{"formula": "B2 IrAl", "sg": "Pm-3m, cubic", "xc": "DFT (PBEsol)", "Poisson's ratio (Hill average)": 0.324, "longitudinal speed of sound in a polycrystal [km/s]": 5.314, "transverse speed of sound in a polycrystal [km/s]": 2.713, "elastic Debye temperature [K]": 381.1}
{"formula": "Ni3Si", "sg": "Pm-3m", "xc": "PW91", "Poisson's ratio (Hill average)": 0.291, "longitudinal speed of sound in a polycrystal [km/s]": 7.007, "transverse speed of sound in a polycrystal [km/s]": 3.806, "elastic Debye temperature [K]": 572.3}
{"formula": "NaCl-type MgSe", "xc": "DFT (PBEsol)", "Poisson's ratio (Hill average)": 0.222, "longitudinal speed of sound in a polycrystal [km/s]": 5.428, "transverse speed of sound in a polycrystal [km/s]": 3.245, "elastic Debye temperature [K]": 392.5}
{"formula": "CsCl-type LiAg", "sg": "Pm-3m, cubic", "xc": "DFT (PBEsol)", "Poisson's ratio (Hill average)": 0.364}
{"formula": "pyrochlore AgTaO3", "sg": "Fd-3m, cubic", "xc": "DFT (r2SCAN)", "Poisson's ratio (Hill average)": 0.291, "longitudinal speed of sound in a polycrystal [km/s]": 5.454, "transverse speed of sound in a polycrystal [km/s]": 2.962, "elastic Debye temperature [K]": 406.9}
{"formula": "B1 TiC", "xc": "optB88-vdW", "Poisson's ratio (Hill average)": 0.212, "longitudinal speed of sound in a polycrystal [km/s]": 10.09, "transverse speed of sound in a polycrystal [km/s]": 6.103, "elastic Debye temperature [K]": 925.9, "experimental value": "Poisson's ratio = 0.19 (face centered cubic), longitudinal speed of sound = 10.09 km/s (ceramic, 96% dense, pulse-echo ultrasonic), transverse speed of sound = 6.1 km/s (ceramic, 96% dense, pulse-echo ultrasonic), Debye temperature = 845 K (calorimetric, per gram-atom of alloy, low-temperature heat capacity)"}
{"formula": "LiZnN", "sg": "F-43m, cubic", "xc": "DFT (PBE)", "Poisson's ratio (Hill average)": 0.205, "longitudinal speed of sound in a polycrystal [km/s]": 6.887, "transverse speed of sound in a polycrystal [km/s]": 4.194, "elastic Debye temperature [K]": 639.8}
{"formula": "ZnCd3Te4", "sg": "P-43m, cubic", "xc": "PBEsol+D3(BJ)", "Poisson's ratio (Hill average)": 0.353, "longitudinal speed of sound in a polycrystal [km/s]": 3.401, "transverse speed of sound in a polycrystal [km/s]": 1.620, "elastic Debye temperature [K]": 172.6}
{"formula": "cubic CsPbBr3", "sg": "Pm-3m", "xc": "vdW-DF2", "Poisson's ratio (Hill average)": 0.324, "longitudinal speed of sound in a polycrystal [km/s]": 2.748, "transverse speed of sound in a polycrystal [km/s]": 1.404, "elastic Debye temperature [K]": 131.4}
{"formula": "B1 LiCl", "xc": "PBE+D3", "Poisson's ratio (Hill average)": 0.209, "longitudinal speed of sound in a polycrystal [km/s]": 5.621, "transverse speed of sound in a polycrystal [km/s]": 3.410, "elastic Debye temperature [K]": 440.5, "experimental value": "Poisson's ratio = 0.245 (298 K), longitudinal speed of sound = 5.17 km/s (rock salt, 300 K, Hill average of single-crystal constants, ultrasonic pulse), transverse speed of sound = 3.052 km/s (rock salt, 295 K, Hill average of measured single-crystal constants, ultrasonic pulse), Debye temperature = 422 K"}
{"formula": "Sc4Al3Ru", "sg": "Im-3m, cubic", "xc": "DFT (PBE)", "Poisson's ratio (Hill average)": 0.249, "longitudinal speed of sound in a polycrystal [km/s]": 6.450, "transverse speed of sound in a polycrystal [km/s]": 3.729, "elastic Debye temperature [K]": 465.6}
{"formula": "TiOsTe", "sg": "F-43m, cubic", "xc": "DFT (PBE)", "Poisson's ratio (Hill average)": 0.332, "longitudinal speed of sound in a polycrystal [km/s]": 4.820, "transverse speed of sound in a polycrystal [km/s]": 2.418, "elastic Debye temperature [K]": 299.6}
{"formula": "FeSi-type OsSi", "xc": "PW91", "Poisson's ratio (Hill average)": 0.324}
{"formula": "Sb", "sg": "Pm-3m", "xc": "AM05", "Poisson's ratio (Hill average)": 0.334, "experimental value": "Sb (R-3m): Poisson's ratio = 0.33 (293 K)"}
{"formula": "L12 Ni3Ge", "xc": "DFT (PBE)", "Poisson's ratio (Hill average)": 0.302, "longitudinal speed of sound in a polycrystal [km/s]": 5.805, "transverse speed of sound in a polycrystal [km/s]": 3.089, "elastic Debye temperature [K]": 455.8}
{"formula": "rock-salt NaCl", "sg": "Fm-3m", "xc": "DFT (PBEsol)", "Poisson's ratio (Hill average)": 0.255, "longitudinal speed of sound in a polycrystal [km/s]": 4.590, "transverse speed of sound in a polycrystal [km/s]": 2.633, "elastic Debye temperature [K]": 310.5, "experimental value": "Poisson's ratio = 0.252 (halite), longitudinal speed of sound = 4.539 km/s (rock salt, 295 K, Hill average of measured single-crystal constants, ultrasonic pulse), transverse speed of sound = 2.59 km/s (halite, isotropic polycrystal average), Debye temperature = 321 K (from elastic constants)"}
{"formula": "rock-salt RbCl", "sg": "Fm-3m, cubic", "xc": "DFT (PBE)", "Poisson's ratio (Hill average)": 0.271, "longitudinal speed of sound in a polycrystal [km/s]": 3.024, "transverse speed of sound in a polycrystal [km/s]": 1.694, "elastic Debye temperature [K]": 167.6, "experimental value": "Poisson's ratio = 0.298 (NaCl structure, polycrystal, 298 K, Voigt-Reuss-Hill average of single-crystal constants, from single-crystal elastic constants), longitudinal speed of sound = 3.07 km/s (rock salt, 300 K, Hill average of single-crystal elastic constants, ultrasonic pulse), transverse speed of sound = 1.643 km/s (rock salt, 295 K, Hill average from single-crystal stiffnesses, ultrasonic pulse), Debye temperature = 169 K (NaCl structure, 298 K, from elastic constants)"}
{"formula": "Mg3CdTe4", "sg": "P-43m, cubic", "xc": "DFT (PBEsol)", "Poisson's ratio (Hill average)": 0.354, "longitudinal speed of sound in a polycrystal [km/s]": 3.538, "transverse speed of sound in a polycrystal [km/s]": 1.680, "elastic Debye temperature [K]": 174.6}
{"formula": "BP", "sg": "F-43m, cubic", "case": "lattice parameters set to BAs values", "xc": "rev-vdW-DF2", "Poisson's ratio (Hill average)": -0.019, "longitudinal speed of sound in a polycrystal [km/s]": 9.626, "transverse speed of sound in a polycrystal [km/s]": 6.871, "elastic Debye temperature [K]": 920.9, "experimental value": "unstrained BP (F-43m): Poisson's ratio = 0.19, Debye temperature = 985 K"}
{"formula": "LaIn3", "sg": "Pm-3m, cubic", "xc": "DFT (PBEsol)", "Poisson's ratio (Hill average)": 0.263, "longitudinal speed of sound in a polycrystal [km/s]": 3.648, "transverse speed of sound in a polycrystal [km/s]": 2.069, "elastic Debye temperature [K]": 231.0, "experimental value": "Debye temperature = 170 K (AuCu3 type, calorimetric, fit to heat capacity over 7-300 K)"}
{"formula": "cubic perovskite MgTiO3", "xc": "DFT (PBE)", "Poisson's ratio (Hill average)": 0.294, "longitudinal speed of sound in a polycrystal [km/s]": 9.138, "transverse speed of sound in a polycrystal [km/s]": 4.933, "elastic Debye temperature [K]": 730.9, "experimental value": "MgTiO3 (R-3): Debye temperature = 687 K (from elastic constants, from the density and sound velocities measured by Liebermann); MgTiO3 (ilmenite structure, R-3): longitudinal speed of sound = 8.38 km/s (polycrystal), transverse speed of sound = 4.49 km/s (polycrystal)"}
{"formula": "cubic AlSb", "xc": "rSCAN", "Poisson's ratio (Hill average)": 0.254, "Vickers hardness (empirical estimate) [GPa]": 4.966, "longitudinal speed of sound in a polycrystal [km/s]": 4.866, "transverse speed of sound in a polycrystal [km/s]": 2.796, "elastic Debye temperature [K]": 299.7, "experimental value": "Poisson's ratio = 0.33 (zincblende), Knoop hardness = 4 GPa, longitudinal speed of sound = 4.91 km/s, transverse speed of sound = 2.84 km/s, Debye temperature = 294 K"}
{"formula": "SrZrO3", "sg": "Pm-3m, cubic", "case": "under 5 GPa pressure", "xc": "DFT (r2SCAN)", "Poisson's ratio (Hill average)": 0.266, "longitudinal speed of sound in a polycrystal [km/s]": 7.750, "transverse speed of sound in a polycrystal [km/s]": 4.375, "elastic Debye temperature [K]": 603.0, "experimental value": "SrZrO3 (Pnma) at ambient pressure: Poisson's ratio = 0.25"}
{"formula": "HfPtGe", "sg": "F-43m, cubic", "case": "lattice parameters set to TiPtGe values", "xc": "DFT (PBE)", "Poisson's ratio (Hill average)": 0.355, "longitudinal speed of sound in a polycrystal [km/s]": 4.830, "transverse speed of sound in a polycrystal [km/s]": 2.288, "elastic Debye temperature [K]": 292.9}